Calculated properties

Calculations on the (100) surface of Rb2HgSnTe4 (I-42m) with r2SCAN+rVV10 yield an E_surf of 0.3 J/m².
With r2SCAN+rVV10, we obtain for CaP4Th3 (Cmmm) a ΔEf of -1.7 eV atom⁻¹.
Calculations on Bi6O12Se (R-3) with r²SCAN yield a volume per atom of 15 Å3/atom.
With r²SCAN, we obtain for YZr2N3 (P-3m1) a net magnetization of 0.0 μB per atom.
Calculations on LaSc3Te6 (P2_1/m) (temperature: 300) with HSE yield a lattice thermal conductivity along the c axis at 300 K (BTE, HSE06) of 1.59 W/m·K.
Calculations on Cu2Ga2STe3 (C2) (gap: own, wavelength: 589, thickness: 500) with r2SCAN with independent particles and HSEsol's gap, at long wavelengths yield a long-wavelength refractive index (IPA) of 3.049 and a long-wavelength birefringence in the independent-particle approximation of 0.031.
With r²SCAN, we obtain for Ni4Si4Tb3 (Immm) (remark: 4f moments left out) a net magnetization of 0.0 μB per atom.
With Boltzmann equation in r2SCAN, we obtain for CaZn7O8 (P3m1) a ratio of maximum to minimum directional lattice thermal conductivity at 300 K from the Boltzmann transport equation with the r2SCAN functional of 1.08, a lattice thermal conductivity along the least conductive direction at 300 K (BTE, r2SCAN) of 12.64 W/m·K, a mean fractional phonon linewidth at T = 300 K from r²SCAN Boltzmann transport calculations of 1.45 % and an average κL (r2SCAN, 300 K) of 12.98 W/m·K.
Calculations on lanthanum orthotantalate (LaTaO4) (Pbcm) with DD-r2SCANH with spin-orbit coupling yield a computed band gap Eg of 4.9 eV.
When Y2Ti2O7 (Fd-3m) is measured, the bulk modulus is 204 GPa (high-pressure X-ray diffraction). With r²SCAN, we obtain for Y2Ti2O7 (P21/c) a K0 of 110 GPa.
With HSE, we obtain for NiO10Te2V2 (P-1) a phonon mean free path at 50% cumulative lattice thermal conductivity at 300 K (BTE, HSE06) of 8.6 nm and a relative contribution of four-phonon processes to the scattering of heat-carrying modes at 300 K, from the Boltzmann transport equation with HSE06 of 16.7 %.
Calculations on Tc2Si (I4/mmm) with r²SCAN yield a superconducting gap variation across the Fermi surface (r2SCAN, SOC-corrected where applicable) of 60 %, a London magnetic penetration depth of the defect-free crystal (r2SCAN plus any SOC correction) of 38 nm, a ξ_clean (r²SCAN, incl. spin-orbit coupling correction, if any) of 633 nm, an electron–phonon coupling constant times mean square phonon energy (r2SCAN, including any spin–orbit correction) of 353 meV² and an α²F-weighted log-average phonon energy from r2SCAN, including any correction for SOC of 25.5 meV.